Simulation summary

As measured, Ti (P63/mmc) has a Debye temperature of 420 K (compiled low-temperature limit). With r2SCAN meta-GGA, we obtain for omega-phase Ti a Θ$_D$ (elastic) of 499.3 K.
With DFT-LDA, we obtain for ordered PbTe$_{0.25}$Se$_{0.75}$ (space group Pm$\bar{3}$m, #221) a Θ$_D$ (elastic) of 204.5 K.
Calculations on TiSiO$_4$ (space group F$\bar{4}$3m, #216) with DFT-LDA yield a Θ$_D$ (elastic) of 452.9 K.
Calculations on CaPb (space group P4/mmm) with PET-OMAD-S (machine-learned potential) yield a Θ$_D$ (elastic) of 173.1 K.
Calculations on HfNbSi (space group P3m1) with r2SCAN meta-GGA yield a Θ$_D$ (elastic) of 295.6 K.
With DFT (PBEsol), we obtain for ScGaAlN$_3$ (space group I4mm, #107) a Θ$_D$ (elastic) of 842.6 K.
In experiments on unstrained InN (wurtzite, P63mc), the Debye temperature is 660 K (calorimetric, calorimetry). With DFT (PBEsol), we obtain for wurtzite InN (space group P6$_3$mc, #186) (+0.5% uniaxial strain along [0001]) a Θ$_D$ (elastic) of 374.2 K.
Calculations on TaWN (space group P3m1, #156) with DFT (PBEsol) yield a Θ$_D$ (elastic) of 362.2 K.
In experiments on Hf (P63/mmc), the Debye temperature is 252 K (low-temperature value). Calculations on fcc Hf with DFT (PBEsol) yield a Θ$_D$ (elastic) of 223.8 K.
Calculations on RuCuTi$_2$ (space group P4/mmm, #123) with r2SCAN meta-GGA yield a Θ$_D$ (elastic) of 420.9 K.
Experiment gives unstrained GeTe (rhombohedral, R3m) a Debye temperature of 215.3 K (ceramic, 300 K, from elastic constants, derived from ultrasonic sound velocities). Calculations on rhombohedral GeTe (-2.4% biaxial strain in the (0001) plane) with DFT (PBEsol) yield a Θ$_D$ (elastic) of 257.4 K.
With DFT (PBEsol), we obtain for ZrNbCN (space group P3m1) a Θ$_D$ (elastic) of 673.0 K.